According to MACE-MPA-0 (machine-learned potential), D022 NbAl3 (I4/mmm) (remark: without LO-TO splitting) has a highest-frequency Γ mode without LO–TO splitting of 363 cm^-1.
At the WC level, YSrB2O6 (R-3) (remark: without LO-TO splitting) shows a highest-frequency Γ mode without LO–TO splitting of 1238 cm^-1.
At the DFT (LDA) level, Ag5Sr (F-43m) (P = 1.5 GPa) (remark: without LO-TO splitting) shows a highest-frequency Γ mode without LO–TO splitting of 271 cm^-1.
According to BEEF-vdW, Pb3SnSe4 (R-3m) (-3% biaxial strain in the (0001) plane) (remark: without LO-TO splitting) has a highest-frequency Γ mode without LO–TO splitting of 155 cm^-1.
At the MACE-MPA-0 (machine-learned potential) level, CaBi2HfO6 (R3) (-3.6% biaxial strain in the (0001) plane) (remark: without LO-TO splitting) shows a highest-frequency Γ mode without LO–TO splitting of 645 cm^-1.
According to DFT-PBEsol, Cu2AgAu (P4/mmm) (remark: without LO-TO splitting) has a highest-frequency Γ mode without LO–TO splitting of 211 cm^-1.
According to DFT-PBEsol, MgCa2O3 (Immm) (P = 3 GPa) (remark: without LO-TO splitting) has a highest-frequency Γ mode without LO–TO splitting of 479 cm^-1.
At the DFT-PBEsol level, CdSr2O3 (Immm) (at the lattice parameters of Ca2CdO3) (remark: without LO-TO splitting) shows a highest-frequency Γ mode without LO–TO splitting of 473 cm^-1.
As measured, unstrained PtCoO2 (delafossite, R-3m) has a highest zone-centre phonon of 728 cm⁻¹ (A1g, highest of Raman-active modes only, Raman scattering). According to DFT (r2SCAN), PtCoO2 (R-3m) (+3% biaxial strain in the (10-10) plane) (remark: without LO-TO splitting) has a highest-frequency Γ mode without LO–TO splitting of 660 cm^-1.
According to DFT (r2SCAN), CdIr2Sn2 (P-3m1) (+1% biaxial strain in the (0001) plane) (remark: without LO-TO splitting) has a highest-frequency Γ mode without LO–TO splitting of 195 cm^-1.
At the DFT-PBEsol level, Ta2W2Mo (I4mm) (+2% uniaxial strain along [100]) (remark: without LO-TO splitting) shows a highest-frequency Γ mode without LO–TO splitting of 245 cm^-1.
According to DFT (LDA), Sc2SSe2 (Immm) (remark: without LO-TO splitting) has a highest-frequency Γ mode without LO–TO splitting of 304 cm^-1.
In experiments on GaSb (F-43m), the highest zone-centre phonon is 225.6 cm⁻¹ (zinc blende, Raman scattering). At the rev-vdW-DF2 level, zinc-blende GaSb (F-43m) (remark: without LO-TO splitting) shows a highest-frequency Γ mode without LO–TO splitting of 213 cm^-1.
According to SevenNet-l3i5 (machine-learned potential), Mg2GeSiAs4 (I-4) (on the lattice of Mg2SnSiAs4) (remark: without LO-TO splitting) has a highest-frequency Γ mode without LO–TO splitting of 327 cm^-1.
At the DFT (r2SCAN) level, Nb3Ti (Immm) (remark: without LO-TO splitting) shows a highest-frequency Γ mode without LO–TO splitting of 219 cm^-1.
At the DFT (LDA) level, NiAl4Ge (P4/mmm) (remark: without LO-TO splitting) shows a highest-frequency Γ mode without LO–TO splitting of 364 cm^-1.
At the DFT (r2SCAN) level, ordered Hf0.5Ti0.5SiO4 (C222) (under uniaxial strain of -0.75% in the [010] direction) (remark: without LO-TO splitting) shows a highest-frequency Γ mode without LO–TO splitting of 913 cm^-1.
At the hybrid DFT (HSE06) level, V5Pd (Cmmm) (-0.75% uniaxial strain along [001]) (remark: without LO-TO splitting) shows a highest-frequency Γ mode without LO–TO splitting of 306 cm^-1.
At the DFT-PBEsol level, Lu2AsTe (R3m) (remark: without LO-TO splitting) shows a highest-frequency Γ mode without LO–TO splitting of 207 cm^-1.
According to hybrid DFT (HSE06), AlGa2Ti (I-4m2) (remark: without LO-TO splitting) has a highest-frequency Γ mode without LO–TO splitting of 302 cm^-1.
As measured, ErVO4 (I41/amd) has a highest zone-centre phonon of 890 cm⁻¹ (Raman). According to MACE-MPA-0 (machine-learned potential), scheelite-type erbium orthovanadate (remark: without LO-TO splitting) has a highest-frequency Γ mode without LO–TO splitting of 799 cm^-1.
At the SevenNet-l3i5 (machine-learned potential) level, Ca3SeC3 (P-6m2) (under uniaxial strain of -1.5% in the [0001] direction) (remark: without LO-TO splitting) shows a highest-frequency Γ mode without LO–TO splitting of 1756 cm^-1.
At the DFT-PBEsol level, PbGeSi2O8 (Immm) (remark: without LO-TO splitting) shows a highest-frequency Γ mode without LO–TO splitting of 849 cm^-1.
According to DFT-PBEsol, ScBa2O3F (P4/nmm) (under uniaxial strain of -2.4% in the [001] direction) (remark: without LO-TO splitting) has a highest-frequency Γ mode without LO–TO splitting of 606 cm^-1.
According to PET-MAD-S 1.6 (machine-learned potential), ordered Sn0.125Ge0.75Si0.125 (P3m1) (P = 1 GPa) (remark: without LO-TO splitting) has a highest-frequency Γ mode without LO–TO splitting of 373 cm^-1.
At the HSEsol level, CuTaGeSi (P4/nmm) (remark: without LO-TO splitting) shows a highest-frequency Γ mode without LO–TO splitting of 346 cm^-1.
According to BEEF-vdW, Si6CSn2Ge3 (C2) (remark: without LO-TO splitting) has a highest-frequency Γ mode without LO–TO splitting of 618 cm^-1.
According to PET-MAD-S 1.6 (machine-learned potential), TaNbW10 (P-1) (remark: without LO-TO splitting) has a highest-frequency Γ mode without LO–TO splitting of 228 cm^-1.
According to hybrid DFT (HSE06), CoPt3 (Pm-3m) (-3% biaxial strain in the (001) plane) (remark: without LO-TO splitting) has a highest-frequency Γ mode without LO–TO splitting of 224 cm^-1.
According to DFT (r2SCAN), Sr2Au2ZnSi5 (Amm2) (-1% uniaxial strain along [100]) (remark: without LO-TO splitting) has a highest-frequency Γ mode without LO–TO splitting of 350 cm^-1.
According to DFT (r2SCAN), HgCdTe2 (Cm) (remark: without LO-TO splitting) has a highest-frequency Γ mode without LO–TO splitting of 146 cm^-1.
According to hybrid DFT (HSE06), Ru2C (Pnnm) (at the lattice parameters of Co2C) (remark: without LO-TO splitting) has a highest-frequency Γ mode without LO–TO splitting of 985 cm^-1.